Computed values

At the PET-OMat-S (machine-learned potential) level, Al4Ga3As7 (R3m) (R3m order with 43% unlike pairs) shows a formation energy of -0.42 eV per atom.
At the PBE level, As₇Ga₅In₂ (Cm) (Cm chemical order, 48% hetero-pairs) shows a volume of 25.5 Å³ per atom.
According to PBEsol, TaNbN (Cm) has a volume of 13.1 Å³ per atom.
According to PBEsol, MoTaTe4 (P-6m2) (+1% biaxial strain in the (0001) plane) has a density of states within about 0.2 eV of the Fermi level of 0.538 states/eV per atom.
At the r2SCAN level, CeCuO₄Pb (I4mm) shows a formation energy of -2.11 eV per atom.
At the optB88-vdW level, GeHfN₂ (R3̄m) shows a mean electron effective mass of 0.71 electron masses.
At the PBE level, ordered Hf₀.₅Ti₀.₅SiO₄ (I4̄m2) (constrained to the HfZrSi₂O₈ lattice) shows a hole mass (harmonic mean over directions) of 2.362 m_e.
According to PBEsol, CdGeO₇SiSn (P1) (uniaxial [010] strain of -1.2%) has an energy relative to the unstrained cell of 0.725 meV/atom and a uniaxial stress, positive in tension of -1.443 GPa.
At the PBE level, InPtAgGa (F-43m) shows a mean Fermi velocity of 8.852 10⁵ m/s.
At the r2SCAN level, Pd3IrPt2Ge3 (Pm) (-1.5% biaxial strain in the (010) plane) shows a lattice constant a of 6.259 Å, a lattice constant b of 3.828 Å, a lattice constant c of 6.263 Å, a density of 13.56 g/cm³, a mean distance to the nearest neighbour of 2.471 Å and a shortest distance from Pd to its first shell of neighbours of 2.408 Å.
According to PBEsol, GaAl7As4Sb4 (Cm) has a mean electron effective mass of 0.12 electron masses.
According to PBEsol, ordered CoGe₀.₄Si₀.₆ (C2/m) ((001)-plane biaxial strain: +1.5%) has a longest distance from Ge to its first shell of neighbours of 2.718 Å and a strain normal to the (001) plane of -1.702 %.
According to LDA, η2-AlCu has a volume of 13.2 Å³ per atom. Experimentally, AlCu (C2/m) has a volume of 14.03 Å³/atom (diffraction).
According to PBE, B1 InN (constrained to the HfN lattice) has a shear modulus (Hill average) of 132.9 GPa, a Young's modulus (Hill average) of 341.4 GPa, an elastic constant C12 of 175.6 GPa, an elastic constant C44 of 132.5 GPa and a transverse speed of sound in a polycrystal of 3.805 km/s.
At the HSE06@PBE level, ordered Sn₀.₁₂₅Ge₀.₈₇₅S₀.₂₅Se₀.₇₅ (Pm) shows a calculated smallest direct gap of 1.343 eV.
According to PET-MAD-S 1.6 (machine-learned potential), GeO₄PbSr (P2₁2₁2₁) ((010)-plane biaxial strain: +2.25%) has an energy relative to the unstrained cell of 6.868 meV/atom and a mean in-plane stress, positive in tension of 3.014 GPa.
At the PBE+D3(BJ) level, C₃Si₅ (R3m) (at a pressure of 2 GPa) shows a change in volume of -1.510 %.
At the HSE06@PBE level, Cd2Ta2O7 (Fd-3m) shows a calculated smallest direct gap of 3.937 eV.
According to MACE-MPA-0 (machine-learned potential), O₂SnZn (P4/mmm) (remark: without LO-TO splitting) has a highest zone-center phonon frequency of 177 cm⁻¹.
At the r2SCAN level, Cs2RbTaSe8 (I-42m) shows a mean electron effective mass of 0.90 electron masses.
According to HSE06@PBE, ordered Ga₀.₅Al₀.₅Sb (Cm) (uniaxial [100] strain of +1.2%) has a calculated band gap of 1.18 eV.
According to PBEsol, AsBC₂ (Pmm2) has a lowest optical phonon at the zone centre (negative if imaginary) of 336.0 cm⁻¹.
At the HSE06@PBE level, MgCd2HgS4 (Cm) (on the lattice of MgCd2HgSe4) shows a calculated band gap of 1.70 eV.
According to PET-OMat-S (machine-learned potential), ordered AlAs₀.₅Sb₀.₅ (P3m1) has a formation energy of -0.27 eV per atom.
At the PBE+U level, Cs₃FeNiO₄ (Cmcm) shows a net magnetic moment of 0.33 μB per atom.
According to PBEsol, Br₆K₂ScTl (Fm3̄m) has a hole mass (harmonic mean over directions) of 0.583 m_e.
According to PBEsol, Ca6SnGeO2 (P4/mmm) (-1.2% biaxial strain in the (001) plane) has an energy relative to the unstrained cell of 2.649 meV/atom and a mean in-plane stress, positive in tension of -1.738 GPa.
At the r2SCAN level, CaGeSe₃Zn (P6̄) (remark: without LO-TO splitting) shows a highest zone-center phonon frequency of 186 cm⁻¹.
According to optB88-vdW, AsNb₂O₁₀Ta (Amm2) has a hole mass (harmonic mean over directions) of 1.951 m_e.
According to PBE, a two-dimensional structure of CaH₂O₂ has an ionization potential of 4.90 eV.
According to PBE, B2 AlCo (Pm3̄m) has a volume of 11.6 Å³ per atom.
At the PBEsol level, Ge₂Hf₂NiPt (P4̄m2) (+2% biaxial strain parallel to (001), zero out-of-plane strain) shows an energy relative to the unstrained cell of 14.83 meV/atom and a mean in-plane stress, positive in tension of 6.420 GPa.